First-principles data

- Co1 F4 Li1 (P21/c, no. 14), AFM, alternating (001) planes: DFT (PBE) cell volume per atom 11 A^3/atom [experiment: Co1 F4 Li1 (P21/c): volume = 10.61 Å³/atom (diffraction)]
- zinc blende HgSe (F-43m, no. 216), biaxial ε∥ = -1.2%, (111) plane: r2SCAN meta-GGA lattice parameter a 6.158 Å, density 7.955 g cm⁻³, mean nearest-neighbour (NN) spacing 2.665 Å, minimum first-shell distance around Hg 2.665 Å, largest Hg–ligand distance in the first coordination shell 2.667 Å, lattice strain Δd/d0 of the (111) planes 1.137 % [experiment: unstrained HgSe (F-43m): a = 6.085 Å; unstrained HgSe (cubic, F-43m): density = 8.21 g/cm³ (298 K)]